[r2SCAN] B2 ScCu: a = 3.239 Å [experimental value: a = 3.257 Å (experimental lattice constant quoted from earlier work)]
[r2SCAN-L] sodium antimonide NaSb (space group P21/c): a = 6.726 Å, cell length b = 6.283 Å, unit-cell edge length c = 12.327 Å, lattice angle β = 117.10 degrees [experimental value: a = 6.8, b = 6.34, c = 12.48 Å (experimental cell quoted from Crystal Structures 1, on the paper's own axes)]
[r2SCAN+D4] YNiC2 (space group Amm2): mean atomic volume = 12.0 Å³ per atom
[AM05] 1T-TiSe2: bulk modulus B_0 = 19 GPa
[HSE06 with spin-orbit coupling] rock-salt CsF (space group Fm-3m), single point on the r2SCAN geometry: theoretical E_g^dir = 7.50 eV
[SCAN] skutterudite CeOs4P12: mean atomic volume = 15.3 Å³ per atom
[vdW-DF2] CaFeSi2O6 (space group C2/c): a = 10.089 Å, cell length b = 9.128 Å, unit-cell edge length c = 5.326 Å, lattice angle β = 104.04 degrees [experimental value: a = 9.845, b = 9.029, c = 5.245 Å (single crystal, 298 K, single-crystal X-ray diffraction, on the paper's own axes)]
[r2SCAN+D4] YNi2B2C (space group I4/mmm): ΔE_f = -0.58 eV/atom
[revPBE] rock-salt MgS (space group Fm-3m): ΔE_f = -1.38 eV/atom [experimental value: formation enthalpy = -346 kJ/mol (298.15 K)]
[HSEsol] lithium copper vanadium oxide LiCuVO4 (space group Imma): theoretical E_g^dir = 3.42 eV [experimental value: optical gap = 2.15 eV (single crystal, along b, ellipsometry on cooling)]
[r2SCAN+D3] triclinic CuWO4: theoretical E_g^dir = 1.22 eV
[DD-RSH-CAM] OsTe2 (space group Pa-3), on the HSE06 structure: theoretical E_g^dir = 0.64 eV
[rev-vdW-DF2] platinum sulfide PtS (space group P42/mmc): theoretical E_g^dir = 0.41 eV [experimental value: optical gap = 1.4 eV (at an unstated temperature, by diffuse reflectance)]
[LDA] thallium bismuth telluride TlBiTe2 (space group R-3m): theoretical E_g^dir = 0.11 eV
[vdW-DF3-opt2] scacchite (MnCl2) (space group R-3m) (remark: in its own antiferromagnetic order): net magnetic moment μ = 0.00 μ_B/atom
[optB86b-vdW] gadolinium orthoferrite (GdFeO3): Gd spin moment = 6.79 Bohr magnetons, Fe spin moment = 3.51 Bohr magnetons
[vdW-DF-cx] Cs2ZnGe3Te8 (space group P212121): a = 8.121 Å, cell length b = 12.911 Å, unit-cell edge length c = 18.717 Å [experimental value: a = 8.134, b = 13.114, c = 18.826 Å (293 K, diffraction, on the paper's own axes)]
[r2SCAN] potassium lead chloride KPb2Cl5 (space group P21/c) (remark: it relaxed far from the starting structure): mean atomic volume = 27.8 Å³ per atom [experimental value: volume = 27.44 Å³/atom (diffraction)]
[BLYP] rock-salt LiH: mean atomic volume = 8.2 Å³ per atom [experimental value: volume = 8.45 Å³/atom (diffraction)]
[revTPSS] rock-salt SrTe (space group Fm-3m): mean atomic volume = 37.5 Å³ per atom
[HSE06] gamma-WO3, single point on the r2SCAN geometry: theoretical E_g = 2.93 eV [experimental value: band gap = 2.8 eV (monoclinic)]
[PET-OMat (a learned potential that was trained on PBE), at its own relaxed structure and not DFT's] antifluorite K2S: mean atomic volume = 34.7 Å³ per atom [experimental value: volume = 33.65 Å³/atom (diffraction)]
[PBE+D3] CsTmZnTe3 (space group Cmcm): ΔE_f = -1.06 eV/atom
[vdW-DF-cx] rock-salt NaBr (space group Fm-3m): C33 = 46.0 GPa, C44 = 9.5 GPa, C66 = 9.5 GPa [experimental value: C44 = 9.98 GPa (cubic, single crystal, 300 K)]
[AM05] V2AlC MAX phase: C33 = 343 GPa, C44 = 160 GPa, C66 = 143 GPa
[revPBE] sulvanite Cu3NbS4 (space group P-43m): mean atomic volume = 22.1 Å³ per atom [experimental value: volume = 20.80 Å³/atom (294 K, diffraction)]
[PBE0] cesium thallium silver bromide Cs2TlAgBr6 (space group Fm-3m): mean atomic volume = 35.3 Å³ per atom
[optB88-vdW] ZrGeTe4 (space group Cmc21): a = 4.031 Å, cell length b = 16.285 Å, unit-cell edge length c = 11.150 Å [experimental value: a = 3.986, b = 15.95, c = 11.021 Å (orthorhombic layered, single crystal XRD, on the paper's own axes)]
[r2SCAN+D3] NaB3O5 (space group P21/c): mean atomic volume = 10.9 Å³ per atom [experimental value: volume = 11.12 Å³/atom (diffraction)]
[HSEsol] rubidium silver vanadium sulfide Rb2AgVS4 (space group Fddd): theoretical E_g = 2.36 eV
[r2SCAN-L] rhombohedral BiI3 (space group R-3): mean atomic volume = 46.1 Å³ per atom [experimental value: volume = 42.23 Å³/atom (diffraction)]
[r2SCAN+D4] silver tantalum oxide AgTaO3 (space group R3c): mean atomic volume = 12.0 Å³ per atom [experimental value: volume = 12.10 Å³/atom (diffraction)]